{"compound": "MgNb2O6", "space_group": "C2/m", "method": "r²SCAN", "cell volume per atom [Å^3/atom]": 12.4, "experimental value": "MgNb2O6 (Pbcn): volume 11.31 Å³/atom (diffraction)"}
{"compound": "BaBiBO4", "space_group": "C2/m", "method": "r2SCAN+D3(BJ)-ATM", "cell volume per atom [Å^3/atom]": 15.4}
{"compound": "Li4SSe", "space_group": "R-3m", "method": "PET-OMAD-S+D3(BJ) (machine-learned potential)", "cell volume per atom [Å^3/atom]": 15.3}
{"compound": "β-Sn", "space_group": "I41/amd", "system": "-1% biaxial strain in the (110) plane", "method": "LDA", "cell volume per atom [Å^3/atom]": 26.4, "experimental value": "unstrained Sn (I41/amd): volume 27.06 Å³/atom (298 K, diffraction)"}